DFT results

According to DFT (r2SCAN), MoSi2-type Ti2Zn (I4/mmm) has a shear modulus of 60 GPa and a Young's modulus of 154 GPa.
According to hybrid DFT (HSE06), Ca$_2$(O$_2$)F$_2$ (No. 12) has a theoretical band gap of 5.85 eV.
At the r2SCAN+U level, BaYFe2O5 (Pmma) shows an energy of formation of -2.61 eV per atom.
According to r2SCAN+U, Mg$_2$MnTa$_2$O$_8$ (No. 15) has a net moment of 0.00 μB per atom.
Experimentally, CaWO4 (I41/a) has a volume of 13.03 Å³/atom (diffraction). At the DFT (r2SCAN) level, CaWO$_4$ (No. 88) shows a volume of 13.0 Å³ per atom.
At the hybrid DFT (HSE06) level, Ga$_3$AlP$_4$ (No. 121) shows a theoretical band gap of 2.29 eV.
According to DFT (r2SCAN), Ti$_2$Zn$_2$In (No. 65) (remark: the magnetic order is undecided) has a net moment of 0.00 μB per atom.
According to DFT (r2SCAN), delafossite AgScO$_2$ (No. 166) has a net moment of 0.00 μB per atom.